First-principles data

Compound & Space group & Case & experimental value & Theory & Bulk elastic modulus [GPa] \\
\hline
LaTiO$_2$S & P4/mmm, No. 123 & - & - & MACE-MPA-0 (machine-learned potential) & 150 \\
PtCoGeSi & P4mm & - & - & PET-OMat-S (machine-learned potential) & 174 \\
Fe$_4$Co$_3$ & R3, No. 146 & - & - & SevenNet-l3i5 (machine-learned potential) & 260 \\
Li$_3$Ge & Fm$\bar{3}$m, No. 225 & on the lattice of Li3Pb & - & PET-MAD-S 1.6 (machine-learned potential) & 14 \\
CoCuAl$_5$ & Cm, No. 8 & - & - & SevenNet-l3i5 (machine-learned potential) & 111 \\
CdZnAs$_4$ & F222, No. 22 & - & - & PET-OMat-S (machine-learned potential) & 37 \\
Au & Fm-3m & - & bulk modulus = 171 GPa (fcc, 298 K, from elastic constants) & r²SCAN & 155 \\
Sc$_4$Ga$_3$N$_7$ & C2/m, No. 12 & - & - & PET-OMat-S (machine-learned potential) & 186 \\
IrInBi & F$\bar{4}$3m, No. 216 & - & - & PET-MAD-S 1.6 (machine-learned potential) & 100 \\
TaPO & C2/m & - & - & SevenNet-l3i5 (machine-learned potential) & 110 \\
CrTaN2 & P4/mmm & - & - & SevenNet-0 (machine-learned potential) & 362 \\
K$_2$AgInBr$_6$ & Fm$\bar{3}$m, No. 225 & - & - & PET-OMAD-S (machine-learned potential) & 28 \\
LiZnF$_3$ & Pnma, No. 62 & - & - & SevenNet-0 (machine-learned potential) & 73 \\
InGa$_2$AlO$_6$ & R3, No. 146 & - & - & GGA-PBEsol & 205 \\
NbV$_3$Si$_4$ & Pmmm, No. 47 & - & - & PET-OMat-S (machine-learned potential) & 167 \\
GaAl$_5$P$_3$As$_3$ & P3m1, No. 156 & - & - & GFN1-xTB (tight binding) & 67 \\
Na$_6$ZnGa$_2$ & R$\bar{3}$m, No. 166 & - & - & GGA-PBE & 17 \\
simple cubic Si & - & - & Si (Fd-3m): bulk modulus = 99 GPa (experimental reference value) & GGA-PBEsol & 108 \\
BiSbSe$_2$Te & R3m, No. 160 & - & BiSbSe2Te (alloy, R-3m): bulk modulus = 46.5 GPa (high-pressure X-ray diffraction) & PET-MAD-S 1.6+D3(BJ) (machine-learned potential) & 35 \\
Ta$_2$NbN$_3$ & Amm2, No. 38 & - & - & SevenNet-0 (machine-learned potential) & 331 \\
Pt$_2$Co$_{21}$B$_6$ & Fm$\bar{3}$m, No. 225 & - & - & MACE-MPA-0 (machine-learned potential) & 244 \\
wurtzite CdO & - & - & CdO (Fm-3m): bulk modulus = 140 GPa & MACE-MPA-0 (machine-learned potential) & 91 \\
Ca6TiO8 & Fm-3m & - & - & SevenNet-0 (machine-learned potential) & 102 \\
Hf2ZrCN2 & I4mm & - & - & MACE-MPA-0 (machine-learned potential) & 276 \\
AgZn & Pm$\bar{3}$m, No. 221 & on the lattice of AgCd & - & GGA-PBE & 23 \\
cubic CsPbCl$_3$ & Pm$\bar{3}$m, No. 221 & - & bulk modulus = 20.5 GPa (cubic perovskite, single crystal, 323 K, adiabatic, Hill average from single-crystal elastic constants, ultrasonic pulse) & GGA-PBE & 22 \\
TiIrCo$_2$Si$_4$ & Pm, No. 6 & - & - & SevenNet-l3i5 (machine-learned potential) & 125 \\
HfSnZr2O6Te2 & Fmm2 & - & - & SevenNet-0 (machine-learned potential) & 28 \\
Zn2STe & P-4m2 & - & - & GGA-PBEsol & 62 \\
Sn3GeSi & R3m & - & - & GFN1-xTB (tight binding) & 64 \\
MgB$_2$TiO$_6$ & R$\bar{3}$, No. 148 & - & - & SevenNet-0 (machine-learned potential) & 127 \\
InGaSb$_2$ & P3m1, No. 156 & - & - & GGA-PBE & 39 \\